Simulation summary

MgZnPt6 in Fm-3m, -1.6% (111) biaxial strain
functional: r2SCAN+SOC
volume per atom: 14.7 Å³/atom

Sn2SeTe in Cm
functional: r2SCAN+rVV10
volume per atom: 30.0 Å³/atom

HfPtTe4 in C2/m
functional: r2SCAN+D3(BJ)
volume per atom: 29.4 Å³/atom

Li2HfF6 in P-31m
functional: r²SCAN
volume per atom: 10.9 Å³/atom
lab value: volume = 11.06 Å³/atom (293 K, diffraction)

CTe14 in R-3m
functional: r2SCAN+D3(BJ)
volume per atom: 40.1 Å³/atom

UNiSb2 in P4/nmm
functional: PET-OMat-S (machine-learned potential)
remark: not the ground state
volume per atom: 21.6 Å³/atom

MgPbP2 in I-42d, +1.6% uniaxial strain along [001]
functional: PET-OMat-S (machine-learned potential)
volume per atom: 27.3 Å³/atom

PtAgRu6 in P2/m
functional: HSE
volume per atom: 14.0 Å³/atom